First-principles data

MgAg5Zn4 (space group P4/mmm) by r2SCAN → volume 16.0 Å³/atom
SnSi53 (space group F-43m) by HSE06 → volume 20.4 Å³/atom
Hg5Se4S (space group R3m) by r²SCAN+rVV10 → volume 28.3 Å³/atom
MoRu2 (space group C2/m) by r2SCAN → volume 14.2 Å³/atom
Cr5Si (space group P-3m1) by r2SCAN → volume 12.1 Å³/atom
GaGeSb (space group P-3m1) by r²SCAN+rVV10 → volume 26.6 Å³/atom
LiCd2InS4 (space group Cm) by HSE06 → volume 24.3 Å³/atom
rock salt TaC by PBEsol → volume 10.9 Å³/atom; vs experiment: volume = 11.04 Å³/atom (diffraction)
Al2Se3 (space group Cc) by r²SCAN+rVV10 → volume 24.8 Å³/atom; vs experiment: volume = 24.63 Å³/atom (diffraction)
KZnScTe3 (space group Cmcm) by r²SCAN+rVV10 → volume 30.4 Å³/atom
In3AsP2 (space group Cc) by HSE06 → volume 26.6 Å³/atom
Cu18Sc17SbO36 (space group P-3m1) by r²SCANh → volume 12.8 Å³/atom
Mg3Al4Ir(HPO4)4(PO4)4·8H2O (space group P1) by r2SCAN → volume 10.1 Å³/atom
CrSe2 (space group P-3m1) by r²SCAN+U+rVV10 → volume 20.5 Å³/atom
ZrIr7N16 (space group P1) by r2SCAN → volume 9.4 Å³/atom
Sc3AsTe2 (space group C2/m) by r²SCAN+rVV10 → volume 23.6 Å³/atom